| Formula | Space group | System | Functional | Remark | Result | lab value |
|---|---|---|---|---|---|---|
| Br6Cu2Hf | C2/m | (110)-oriented surface | rev-vdW-DF2 | - | surface energy 0.12 J/m² | - |
| CI2Sc2 | R-3m | - | HSE06 | - | computed band gap 0.76 eV | - |
| MgZnSnO4 | Imma | - | a hybrid's calculation of manganese's light (HSE06 ΔSCF on r2SCAN+U's structure, scaled to measurement) | - | energy of Mn²⁺'s emission 2.46 eV | - |
| Ga2KPt2 | P-3m1 | - | r2SCAN | - | density 7.91 g/cm³; energy above competing phases 181 meV/atom; cohesive energy 4.01 eV/atom; states at Fermi level 0.29 per eV per atom | - |
| orthorhombic Ca2Ge | - | - | r2SCAN | - | density 3.04 g/cm³; energy above competing phases -74 meV/atom; cohesive energy 3.41 eV/atom | - |
| CaHfN2 | R-3m | - | r2SCAN | - | elongation of the equilibrium shape 1.04; flatness of the equilibrium shape 1; share of the equilibrium shape on its main form of face 100 %; mean surface energy of the equilibrium shape 1.12 J/m²; formation energy of a 5 nm particle -1.683 eV per atom; sphericity of the equilibrium shape 0.81 | - |
| AlW | P4/nmm | - | PBE | - | formation energy -0.09 eV per atom | - |
| Ba2ThO4 | Pbam | - | r2SCAN | - | formation energy -3.40 eV per atom | - |
| F–Si(NH)–Si–Br dimer | - | - | VASP (PBE, initial state) | - | Si 2p shift of the right atom 0.50 eV | - |
| ZnTe containing 1% ZnSe, grown at 475 °C at an anion share of 0.45 and doped with sodium (10^15.4 cm⁻³) and chlorine (10^16 cm⁻³) | - | - | VASP (PBEsol) | an upper limit | log10 of the solubility per cm³ 10.00 | - |
| YGa3Br6 | R3 | - | r2SCAN+rVV10 | - | magnetic moment 0.00 μB per atom | - |
| h-BN with C substitutions at B sites (0,0), (1,1), (2,1) and N sites (0,0), (1,0), (2,0) under an applied strain of (+2%, 0%) | - | - | ΔSCF with r2SCAN (spin-purified singlet) | - | zero-phonon line 2.564 eV | - |
| Ga4Sr | I4/mmm | - | PBE | - | magnetic moment 0.00 μB per atom | - |
| RbTe3YZn | Pnma | - | HSE06 | - | computed band gap 2.05 eV | - |
| BeI16Pb7 | Cm | - | r2SCAN+rVV10 | - | magnetic moment 0.00 μB per atom | - |
| 14 µm of 3C-C, doped to 2e15 cm⁻³ | - | - | PBEsol | - | energy above the binaries 0.0 meV per atom | - |
| cherepanovite (AsRh) | - | (011)-oriented surface | learned potential, on a structure that it relaxed and DFT didn't | - | adsorption energy of H by a learned potential, which relaxed the structure 0.17 eV; adsorption energy of CH3 by a learned potential, which relaxed the structure 0.47 eV; adsorption energy of H less that of CH3 by a learned potential, which relaxed the structure -0.30 eV | - |
| CaRhSi | P4/nmm | - | r2SCAN | - | formation energy -0.89 eV per atom | - |
| YPuO4 | P4/mmm | - | r2SCAN | - | elongation of the equilibrium shape 1.08; flatness of the equilibrium shape 1; share of the equilibrium shape on its main form of face 81 %; mean surface energy of the equilibrium shape 0.88 J/m²; formation energy of a 5 nm particle -3.385 eV per atom; sphericity of the equilibrium shape 0.87 | - |
| SmNiPdP2 | I-4m2 | - | r2SCAN | - | formation energy -1.02 eV per atom | - |
| O6RhScSr3 | R-3c | - | r2SCAN | - | mean surface energy of the equilibrium shape 1.24 J/m²; share of the equilibrium shape on its main form of face 50 %; flatness of the equilibrium shape 1; elongation of the equilibrium shape 1.61; sphericity of the equilibrium shape 0.91; formation energy of a 5 nm particle -2.708 eV per atom | - |
| Au2BiPd7 | C2/m | - | r2SCAN+rVV10 | - | energy above competing phases 5 meV/atom | - |
| cubic I6Rb2Te | - | - | mBJ | - | computed excess of the least direct gap over the band gap in mBJ 0.31 eV | - |
| rhombohedral perovskite AlLaO3 | - | - | DD-r2SCANH with spin-orbit coupling | - | computed band gap 6.22 eV | band gap = 5.6 eV (perovskite) |
| Hf2PdTe2 | I4/mmm | (001)-oriented surface | PET-MAD, on a structure that it relaxed and DFT didn't | - | adsorption energy of H by a learned potential, which relaxed the structure -0.10 eV; adsorption energy of CO by a learned potential, which relaxed the structure -0.07 eV; adsorption energy of H less that of CO by a learned potential, which relaxed the structure -0.03 eV | - |
| AlGaNi2Si | P3m1 | - | r2SCAN | - | formation energy -0.50 eV per atom | - |
| Lu2Ni2Sc | R-3 | - | r2SCAN | - | formation energy -0.37 eV per atom | - |
| PdPt2Rb2S4 | Fmmm | - | r2SCAN+rVV10 | - | magnetic moment 0.00 μB per atom | - |
| LaRh2Si2 | I4/mmm | - | r2SCAN | - | volume 17.6 Å³ per atom | - |
| 4H-SiC crystal grown at 1800 °C (anion share 0.9) with B incorporated at 10^17.9 cm⁻³ | - | - | HSE06 defect energies with PBEsol corrections in mass action | - | log10 of the holes per cm³ 16.78; log10 of the compensating charge per cm³ 13.22; log10 of the solubility per cm³ 18.76; supersaturation -0.593 eV | - |
| As2BeCaZn | P2/m | - | r2SCAN+rVV10 | - | magnetic moment 0.00 μB per atom | - |
| HgO6Sb2 | P-31m | - | r2SCAN | - | magnetic moment 0.00 μB per atom | - |